vdW-DF-cx gives KNaF2 (R-3m) (+2.25% shear strain between [11-20] and [0001]) a calculated band gap of 6.17 eV.
SevenNet-0 (machine-learned potential) gives Ga6P3AsSb2 (Pm) a bulk modulus of 56 GPa.
PET-MAD-S 1.6 (machine-learned potential) predicts that tetragonal ordered CsCl0.8I0.2 (P4/mmm) has a volume of 44.1 Å³/atom.
DFT (PBEsol) gives monoclinic KH2PO3S (Cm) (biaxial ε∥ = +0.5%, (010) plane) a calculated band gap of 4.61 eV.
rev-vdW-DF2 predicts that Mo3WTe8 (Imm2) (+1% biaxial strain in the (010) plane) (remark: doubtful) has a mean electron effective mass of 0.51 m_e.
DFT (PBE) gives InGaAs2 (P3m1) (remark: without LO-TO splitting) a highest zone-center phonon frequency of 232 cm-1.
DFT (PBEsol) gives orthorhombic TiPO4 (Cmcm) (biaxial ε∥ = +1%, (010) plane) a volume of 10.8 Å³/atom. When unstrained TiPO4 (Cmcm) is measured, the volume is 11.09 Å³/atom (diffraction).
DFT (LDA) gives tetragonal NiPb3P4 (I-42m) (at p = 4 GPa) a volume of 22.3 Å³/atom.
DFT (PBE) predicts that trigonal TaSi3C4 (P3m1) (+0.8% [0001] uniaxial strain) has a density of states within about 0.2 eV of the Fermi level of 0.362 states/eV per atom.
DFT (PBE) predicts that trigonal Cd2AsCl (P3m1) (biaxial ε∥ = +2.4%, (0001) plane) has a lowest optical phonon at the zone centre (negative if imaginary) of 27.46 cm⁻¹.
DFT (PBEsol) predicts that ScBa2Cu3O7 (Pmmm) has a density of 6.292 g/cm³, a mean distance to the nearest neighbour of 2.053 Å, a lattice constant a of 3.740 Å, a lattice constant b of 3.838 Å, a lattice constant c of 11.44 Å and a mean distance from the Sc site to its 8 nearest neighbours of 2.292 Å.
MEAM (force field) gives MoPt2-type VNi2 (-2% [100] uniaxial strain) (remark: doubtful: it relaxed to a cell whose proportions differ from the given one's by over 8%; without LO-TO splitting) a highest zone-center phonon frequency of 405 cm-1.
HSE06@PBE predicts that cubic Na3CaYSe4 (P-43m) has a calculated smallest direct gap of 3.657 eV.
DFT (PBE) gives tetragonal La2FeAlO6 (P4/mmm) a lattice constant a of 3.825 Å, a lattice constant c of 7.719 Å, a density of 6.715 g/cm³, a mean distance to the nearest neighbour of 2.066 Å, a shortest distance from La to its first shell of neighbours of 2.705 Å and a longest distance from La to its first shell of neighbours of 2.719 Å.
PET-OMAD-S (machine-learned potential) predicts that cubic Mg2Si (Fm-3m) has a formation energy of -0.16 eV/atom. Measurements on it find a formation enthalpy of -67 kJ/mol.
DFT (LDA) gives rhombohedral Y2Sc4InN7 (R3m) (remark: doubtful: the gap is so narrow that the bands may be inverted) a hole mass (harmonic mean over directions) of 0.621 m_e.
DFT (PBEsol) predicts that rhombohedral TaTiC2 (R-3m) has a density of states within about 0.2 eV of the Fermi level of 0.302 states/eV per atom and a mean Fermi velocity of 6.637 10⁵ m/s.
DFT (LDA) predicts that Mg3ZnO4 (Pm-3m) (-1.6% biaxial strain in the (001) plane) has a volume of 9.1 Å³/atom.
WC predicts that HfTaC2 (P4/mmm) has a density of states within about 0.2 eV of the Fermi level of 0.268 states/eV per atom and a mean Fermi velocity of 7.965 10⁵ m/s.
DFT (LDA) predicts that Al3PAs2 (Imm2) (on the lattice of Ga3PAs2) has a hole mass (harmonic mean over directions) of 0.277 m_e, a shear modulus (Hill average) of 45.01 GPa, a Young's modulus (Hill average) of 114.1 GPa, a Poisson's ratio (Hill average) of 0.267 and a longitudinal speed of sound in a polycrystal of 6.461 km/s.
DFT (r2SCAN) predicts that monoclinic ordered Sc0.75In0.25N (C2/c) has an energy relative to the C2/m order with 42% unlike pairs of -0.391 meV/atom.
PBE+D3(BJ) gives hexagonal MoReSe4 (P-6m2) a density of 8.527 g/cm³, a mean distance to the nearest neighbour of 2.527 Å, a lattice constant a of 3.262 Å, a lattice constant c of 12.64 Å and a mean distance from the Se site to its 3 nearest neighbours of 2.527 Å.
DFT (PBEsol) predicts that Sr2ZrHfO6 (P4/mmm) has a density of 6.445 g/cm³, a mean distance to the nearest neighbour of 2.224 Å, a lattice constant a of 4.115 Å, a lattice constant c of 8.232 Å and a mean distance from the Hf site to its 6 nearest neighbours of 2.054 Å.
DFT (PBEsol) gives InGaN2 (P-4m2) (+4.5% uniaxial strain along [001], other dimensions held) an energy relative to the unstrained cell of 17.61 meV/atom and a uniaxial stress, positive in tension of 9.498 GPa.
DFT (PBEsol) gives monoclinic CoNi3Si8 (C2/m) (+0.5% [010] uniaxial strain) a volume of 12.8 Å³/atom.
DFT (PBEsol) predicts that HFeS2 (P-1) (at 6 GPa) has a density of states within about 0.4 eV of the Fermi level of 0.427 states/eV per atom.
DFT (PBE) predicts that tetragonal TmVO4 (I41/amd) (+2% uniaxial deformation along [110], cell otherwise fixed) (remark: doubtful: the gap is so narrow that the bands may be inverted) has a hole mass (harmonic mean over directions) of 7.168 m_e.
DFT (PBEsol) predicts that hexagonal NbP (P-6m2) (biaxial ε∥ = +1%, (0001) plane) (remark: without LO-TO splitting) has a highest zone-center phonon frequency of 368 cm-1. Measurements on unstrained NbP (I41md) find a highest zone-centre phonon of 391 cm⁻¹ (single crystal, Raman at room temperature).
DFT (LDA) predicts that monoclinic Fe3Co3PtNi5 (Pm) (remark: doubtful: it includes the strain energy of another functional's geometry) has a formation energy of -0.05 eV/atom.
mBJ predicts that double perovskite Cs2KInF6 (applied [110]–[001] shear of +4.5%) has a mean electron effective mass of 0.87 m_e.
DFT (PBE) gives tetragonal HoNi4In2Ge4 (I-42m) a lattice constant a of 6.755 Å and a lattice constant c of 8.227 Å.
DFT (PBEsol) gives BaCaO2 (P-6m2) a hole mass (harmonic mean over directions) of 0.848 m_e, a shear modulus (Hill average) of 35.57 GPa, a Young's modulus (Hill average) of 94.11 GPa, an elastic constant C11 of 142.3 GPa and an elastic constant C12 of 71.02 GPa.